DFT results

We ran PBE on Pd3 Zn1 in P63/mmc and found that its length of lattice vector a is 5.550 Å, its c lattice constant is 4.502 Å, its theoretical density is 10.64 g/cc, its ⟨d_NN⟩ is 2.750 Å and its closest atom–atom distance is 2.749 Å. We ran PBE on the C3 Nb1 Ta2(001) surface in Immm (film thickness 4.8 Å) and found that its ⟨d_NN⟩ is 2.186 Å, its slab thickness between the outermost nuclei is 3.200 Å and its closest atom–atom distance is 2.127 Å. When the Ge1 Pb1 Si4(11-20) surface in P3m1 (film thickness 8.1 Å) is calculated with PBE, the EA is 4.64 eV. We ran PBE+D3(BJ) on AgInI4 in P2/m (remark: doubtful) and found that its static relative permittivity is 12.5. We ran PBEsol on Ga at the Si position in Co1 Hf1 Ni1 Si2 in I-4m2 (1 out of 10) and found that its density of states within about 0.4 eV of the Fermi energy is 0.661 states/eV per atom, its spin polarisation near the Fermi level is 1.38 % and its maximum site-projected spin moment is 0.177 μB. When the beta-silicon nitride(0001) surface in P63/m (film thickness 4.3 Å) is calculated with HSE06@PBE, the ionisation energy is 6.69 eV. When the Co1 O2 Pt1(11-20) surface in R-3m (film thickness 8.4 Å) is calculated with LDA, the workfunction is 4.73 eV. When monoclinic cobalt monogermanide is calculated with optB86b-vdW, the calculated band gap E_g is 0.00 eV. In the lab, CoGe (P213) shows a band gap of 0 eV (metallic, no gap). When the (110) surface of Re2AlB2 in Cmmm (8.8 Å film) is calculated with PBEsol, the calculated band gap E_g is 0.00 eV. When Hg3 S1 Se3 Te2 Zn3 in P31m is calculated with PBE, the theoretical density is 6.479 g/cc, the ⟨d_NN⟩ is 2.539 Å, the length of lattice vector a is 7.436 Å, the c lattice constant is 7.076 Å, the mean bond length at the Te site for 4-fold coordination is 2.741 Å and the mean bond length at the S site for 4-fold coordination is 2.450 Å. We ran PET-OMat-S+D3(BJ) (machine-learned potential) on the orthorhombic lanthanum scandate(001) surface in Pnma (film thickness 11.3 Å) and found that its surface energy is 1.43 J/m2. We ran LDA on the diamond-cubic germanium(111) surface in Fd-3m (13.3 Å layer with hydrogen surface passivation) and found that its EA is 3.40 eV.